- CoAgAl$_2$ [No. 123], -1.2% (001) biaxial strain: GGA-PBE magnetic moment 0.12 μB per atom
- CoNiCu$_2$ [No. 25], +2% [100] uniaxial strain: WC magnetic moment 0.49 μB per atom
- La2BiFeO6 [P-6m2]: revPBE magnetic moment 0.44 μB per atom
- EuZnGe [No. 71]: LDA (VWN) magnetic moment 2.32 μB per atom; vs expt.: EuZnGe (hexagonal ZrBeSi-type, P63/mmc): saturation moment per atom 2.333 μB (single crystal, in a saturating field, 1.8 K, SQUID magnetometry)
- TiIrAl$_2$ [No. 139]: GGA-PBE magnetic moment 0.33 μB per atom
- 1T-Li$_2$MnO$_2$: vdW-DF magnetic moment 1.00 μB per atom
- L12 Pt$_3$Fe [No. 221]: r²SCAN (remark: not the ground state) magnetic moment 1.19 μB per atom; vs expt.: Fe0.25Pt0.75 (alloy, Fm-3m): saturation moment per atom 0.94 μB (4.2 K, magnetization)
- MnNF [No. 31], uniaxial ε_[001] = +2%, ε$_⊥$ = 0: GGA-PBEsol magnetic moment 0.65 μB per atom